Simulation summary

rVV10 gives tetragonal RuW7 in No. 115 a volume of 16.5 Å³/atom.

Measurements on AgBr (Fm-3m) find a volume of 24.04 Å³/atom (diffraction). DFT (r2SCAN) predicts that rock-salt AgBr has a volume of 24.2 Å³/atom.

RPBE predicts that rhombohedral BeCd3S3Se in No. 160 has a volume of 24.9 Å³/atom.

When Al (Fm-3m) is measured, the volume is 16.41 Å³/atom (diffraction). DFT-PBEsol predicts that Al in Fm-3m has a volume of 16.2 Å³/atom.